DFT results

LDA predicts that TaWS2Se2 (P3m1) (remark: doubtful: the average over energy may be far from the value at the Fermi level itself, and can even change the other way) has a density of states within about 0.4 eV of the Fermi level of 0.355 states/eV per atom.
revPBE predicts that the (010) surface of InGa2P3 (Imm2) (5.9 Å film) has an electron affinity of 5.0 eV.
PBE gives hcp Ag(11-20) surface (7.3 Å thin film) a work function of 4.3 eV. When Ag (Fm-3m) is measured, the work function is 4.31 eV (zero-temperature intercept of linear fit in T).
PBEsol gives an ultrathin sheet of ordered NbSe0.75S1.25 a work function of 5.9 eV.
LDA gives a (11-20) slab of CoAg (around 8 Å thick, {110} surface in the parent cubic setting, substitutional Ru on the outermost Ag sites) a net moment of 1.3 μB per atom.
PBE predicts that monoclinic In2Ge2O7(110) surface (15.9 Å thin film) has an ionization potential of 7.4 eV.
HSE06@PBE predicts that LiBGeO4(100) surface (I-4) (9.1 Å thin film) has a calculated smallest direct gap of 5.143 eV.
PBE+D3(BJ) predicts that Li2GeO3(100) surface (Cmc2_1) (4.8 Å thin film) has an ionization potential of 5.8 eV.
LDA gives In4AlGaP3As3 (Cm) (remark: doubtful: the gap is so narrow that the bands may be inverted) a hole mass (harmonic mean over directions) of 0.088 m_e.
LDA gives zeta′-Au5Sn (remark: doubtful) a density of states within about 0.4 eV of the Fermi level of 0.263 states/eV per atom.
r²SCAN predicts that a neutral vanadium-on-Nb antisite defect (site 4 of 4) in Ta3Nb4VN8 (Cm) (supercell size: 32 atoms) has a mean outward shift of the defect site's first shell of neighbours of -0.032 Å and a largest shift of a host atom of 0.045 Å.
r²SCAN gives a neutral Hf vacancy in anatase HfO2 (I41/amd) (30-atom cell, O-rich) a defect formation energy of 7.2 eV.
PBEsol gives Sr4Al2TaNbO12 (I4/mmm) (remark: doubtful) a hole mass (harmonic mean over directions) of 1.339 m_e.
PBEsol gives GaNbO4(110) surface (C2/m) (3.6 Å thin film) a surface energy of 0.7 J/m².
HSE06@PBE gives the (10-10) surface of MgZnSe2 (P63mc) (7.2 Å film) an ionization potential of 6.6 eV.
HSE06 gives ordered W0.5Mo0.5STe (Cm) a calculated smallest direct gap of 1.733 eV.
PBEsol predicts that Si4GeSn3 (P2) has a density of states within about 0.4 eV of the Fermi level of 0.076 states/eV per atom.
r²SCAN predicts that FeO (P42/mmc) (remark: not the ground state; doubtful) has a volume of 12 Å³ per atom. In the lab, FeO (R-3m) shows a volume of 10.05 Å³/atom (10 K, diffraction).
PBE+D3(BJ) predicts that an ultrathin sheet of 3R-MoS2 (R3m) (3-layer) has a cleavage energy of 0.6 J/m².
HSE06 gives the (001) surface of rock-salt SnTe (Fm-3m) (6.3 Å film) an ionization potential of 4.1 eV.
PBE gives the (100) surface of Ti6CN5 (C2/m) (9.0 Å film) a calculated band gap of 0.0 eV.
PBE gives MnS2 (Pa-3) a density of states within about 0.4 eV of the Fermi level of 0.574 states/eV per atom, a spin polarisation near the Fermi level of -95.15 % and a largest spin moment on one atom of 1.067 μB. As measured, MnS2 (pyrite, Pa-3) has an ordered moment of 5 μB (for Mn).
PBE gives Zr substituting for In (site 1 of 2) in Y2Sc3In2N7 (Imm2) (1 in 4) a substitution energy of -4.2 eV.
r²SCAN predicts that N-site P in hexagonal WN (P-6m2) (substituted fraction x = 1/18) (remark: doubtful: it includes the strain energy of another functional's geometry) has a substitution energy of 1.0 eV.
r²SCAN predicts that ordered Sn0.5Ge0.5Se(110) surface (Cmc2_1) (12.5 Å thin film) has a mean distance to the nearest neighbour of 2.609 Å, a distance between the film's outermost nuclei of 13.59 Å and a shortest distance between two atoms of 2.495 Å.
PBEsol predicts that Sn2GeSTe2 (P3m1) has a shear modulus (Hill average) of 27.66 GPa, a Young's modulus (Hill average) of 68.60 GPa, an elastic constant C11 of 90.42 GPa, an elastic constant C12 of 25.57 GPa and an elastic constant C13 of 30.12 GPa.
HSEsol gives MgZn2O3 (P3m1) a calculated band gap of 2.8 eV. Experiment gives MgZn2O3 (alloy, P63mc) a band gap of 3.99 eV (film, optical transmission).
r²SCAN predicts that Sn-site Sb (next to 3 S and 3 Se) in ordered SnS1.25Se0.75 (R3m) (doped with 25% antimony) has a lattice constant a of 7.490 Å, a lattice constant c of 18.61 Å, a mean distance from the doped site to its 6 nearest neighbours of 2.701 Å and a change in volume per atom of 0.379 %.
MACE-MPA-0 (machine-learned potential) gives a neutral Sc vacancy in B2 ScAg (Pm-3m) (32-atom cell, Sc-rich) a defect formation energy of 1.9 eV.
PBEsol gives the (100) surface of orthorhombic OsB2 (Pmmn) (8.7 Å film) a work function of 5.1 eV.
PBEsol gives Fe2PtPd(110) surface (Pmmm) (8.7 Å thin film) a work function of 5.0 eV.
PBE gives AlSb(100) surface (I-4m2) (8.2 Å thin film) a work function of 4.4 eV. Experiment gives AlSb (zincblende, F-43m) a work function of 4.86 eV.